Computed values

formula & space group & system & method & remark & calculated band gap [eV] & expt. \\
\hline
Cd4Pd6SnPb & C2/m & - & DFT-HSE06 & - & 0.00 & - \\
Ca7Bi3O2 & I4/mmm & +0.8% biaxial strain in the (001) plane & DFT-PBEsol & - & 0.00 & - \\
Cu2Cr3SbS8 & R-3m & - & DFT-HSE06 & - & 0.00 & - \\
Na2Li2TiS2O2 & C2/m & at 4 GPa & DFT-HSE06 & - & 1.01 & - \\
Ag2SiO3 & P212121 & -1.6% uniaxial strain along [010] & DFT-PBEsol & - & 0.52 & - \\
RuCo2AgCu4 & R-3m & - & PBEsol+DMFT & - & 0.00 & - \\
Hf2SnSe3Te3 & P3m1 & - & r2SCAN+D3(BJ) & - & 0.00 & - \\
Y3ZnN & P4/mmm & - & N12-SX & - & 0.00 & - \\
AgAuS2 & C2/m & +2.25% biaxial strain in the (010) plane, other dimensions held & DFT (LDA) & - & 0.00 & - \\
gamma-Cu3Sn & - & at 16 GPa & HSE03 & - & 0.00 & Cu3Sn (Cmcm) at ambient pressure: band gap = 0 eV (metallic, no gap) \\
Mg3S2Se & Imm2 & - & DFT-r2SCAN & - & 3.59 & - \\
C4H10Se & P1 & - & HSE06+D3 & - & 4.79 & - \\
C14H14N4O6 & P-1 & -1.2% uniaxial strain along [010] & HSE06+D3 & - & 3.60 & - \\
WRuCu & I4mm & +2% biaxial strain in the (110) plane & DFT-HSE06 & - & 0.00 & - \\
TlRbLi2Te2 & P4mm & on the lattice of CsRbLi2Te2 & DFT-HSE06 & - & 2.04 & - \\
C4Se6 & P2_1/c & - & DFT (LDA) & - & 1.06 & - \\
1T-niobium(IV) selenide & - & +4.5% shear strain between [0001] and [11-20] & rev-vdW-DF2 & - & 0.00 & unstrained NbSe2 (2H, P63/mmc): band gap = 0 eV (a metal, no gap) \\
HfTiS2Se2 & P-3m1 & - & HSE06+D3(BJ) & doubtful & 0.25 & - \\
VMoSe4 & Cm & - & rVV10 & - & 0.00 & - \\
CsTlIn2ICl3 & P1 & P1 order with 45% unlike pairs & DFT-HSE06 & - & 3.23 & - \\
Ru2AgCu5 & P3m1 & +1.5% uniaxial strain along [0001] & DFT-r2SCAN & - & 0.00 & - \\
Cd5HgS5Te & P3m1 & at 8 GPa & WC & - & 0.00 & - \\
RuWO5 & C2/c & on the lattice of TaWO5 & DFT-r2SCAN & - & 0.00 & - \\
Sc4AuAg2Al & R-3m & on the lattice of Sc4AuAg2In & DFT-HSE06 & - & 0.00 & - \\
PdCu2Sn4 & R-3m & - & r2SCAN-L & - & 0.00 & - \\
C10H10Br2CdN6O2 & P-1 & - & evGW0@PBEsol & - & 4.96 & - \\
Ta5Cr2 & R-3m & -0.75% biaxial strain in the (0001) plane & optB86b-vdW & - & 0.00 & - \\
Nb3Mo13 & Amm2 & at 5 GPa & DFT-HSE06 & - & 0.00 & - \\
Cd4AsSe2I & Fmm2 & - & DFT-HSE06 & - & 1.24 & - \\
RbLiGeF6 & P312 & +3% biaxial strain in the (11-20) plane, other dimensions held & PBEsol0 & - & 9.21 & - \\
Mo3Co3Pt2 & Pmm2 & - & EV93 & - & 0.00 & - \\
AlPd3 & Pm-3m & on the lattice of CrPd3 & DFT-HSE06 & - & 0.00 & - \\